Simulation summary

Q: What does HSE06 give for Ba2ZnN2 (I4/mmm)?
A: The theoretical min. direct gap is 1.39 eV, the ρ_calc is 5.43 g cm⁻³ and the E_compound − E_competing phases is -24 meV/atom.

Q: What does r²SCAN+U give for V2O3F (Cmcm)?
A: The site magnetic moment (max.) is 1.45 μB, the μ0M is 0.00 T and the E(lowest non-FM order) − E(FM) is -2 meV per magnetic atom.

Task: estimate the r2SCAN result for intermetallic Os₉Ir (R3m, #160).
Answer: ρ_calc 22.51 g cm⁻³, E_compound − E_competing phases 14 meV/atom, E_coh per atom 8.01 eV per atom and N(EF) 0.63 per eV per atom

Task: estimate the r²SCAN+U result for Mn(BF₄)F (Cmc2₁, #36).
Answer: ΔHf -3.01 eV per atom

Task: estimate the r2SCAN result for UMo2N6 (Amm2).
Answer: ρ_calc 7.08 g cm⁻³, E_coh per atom 5.39 eV per atom and N(EF) 0.10 per eV per atom

Task: estimate the HSEsol result for Cs₃Cu₃Sb₂ (cesium copper antimonide) (R3̄m, #166).
Answer: total magnetic moment per atom 0.00 μB per atom

Task: estimate the r²SCAN+U result for NaMn₃O₄ (sodium manganese oxide) (I4̄, #82).
Answer: ρ_calc 4.19 g cm⁻³ and E_compound − E_competing phases 133 meV/atom

Q: What does r²SCAN+rVV10 give for boron trioxide (C2, #5)?
A: The total magnetic moment per atom is 0.00 μB per atom.

Experiment gives CsLu2Cu3Se5 (Cmcm) a volume of 23.17 Å³/atom (diffraction).
Q: What does r2SCAN give for CsLu₂Cu₃Se₅ (cesium lutetium copper selenide) (Cmcm, #63)?
A: The mean atomic volume is 23.1 Å³/atom.

As measured, LaF3 (P-3c1) has a formation enthalpy of -1761 kJ/mol (298 K).
Q: What does r2SCAN give for lanthanum trifluoride (P3̄c1, #165)?
A: The ΔHf is -4.51 eV per atom.

Task: estimate the r2SCAN result for Li₃CaMnN₃ (lithium calcium manganese nitride) (R3̄, #148).
Answer: site magnetic moment (max.) 1.62 μB, μ0M 0.00 T and E(lowest non-FM order) − E(FM) -93 meV per magnetic atom

Q: What does r2SCAN give for spinel Fe₂GaO₄?
A: The ΔHf is -1.74 eV per atom.

Task: estimate the HSE06 result for lithium hexafluorophosphate (P4₂nm, #102).
Answer: theoretical min. direct gap 10.56 eV

Task: estimate the r2SCAN result for MnNb₃N₄ (manganese niobium nitride) (Pm3̄m, #221).
Answer: ΔHf -1.00 eV per atom

Task: estimate the r²SCAN+rVV10 result for K₄I₃Br (Pm3̄m, #221).
Answer: mean atomic volume 41.2 Å³/atom

Q: What does r2SCAN give for intermetallic Li₂NiGa (F4̄3m, #216)?
A: The ΔHf is -0.26 eV per atom.

Task: estimate the PBE result for TbRh2Zn (Fm-3m).
Answer: mean atomic volume 16.9 Å³/atom

Q: What does HSE06 give for Li₂MnO₂ (lithium manganese oxide) (I2₁2₁2₁, #24)?
A: The site magnetic moment (max.) is 3.92 μB, the μ0M is 0.00 T and the E(lowest non-FM order) − E(FM) is -192 meV per magnetic atom.

Q: What does r2SCAN give for Zn₃VSiN₅ (P1, #1)?
A: The ρ_calc is 5.22 g cm⁻³, the E_compound − E_competing phases is 37 meV/atom and the E_coh per atom is 4.48 eV per atom.

Task: estimate the r²SCAN+rVV10 result for layered perovskite Rb₂La₂Ti₃O₁₀.
Answer: ΔHf -3.37 eV per atom

Task: estimate the PBE result for KPbAs (potassium lead arsenide) (P6₃mc, #186).
Answer: ρ_calc 5.13 g cm⁻³, E_compound − E_competing phases -36 meV/atom and E_coh per atom 2.61 eV per atom

Q: What does HSE06 give for ZnMn₂F₆ (zinc manganese fluoride) (C2/m, #12)?
A: The mean atomic volume is 12.8 Å³/atom.

Q: What does PBE give for EuMnCl4 (Cmcm)?
A: The total magnetic moment per atom is 0.33 μB per atom.

Task: estimate the HSE06 result for BaPb₂(PF₆)F₅ (Cmmm, #65).
Answer: theoretical min. direct gap 6.48 eV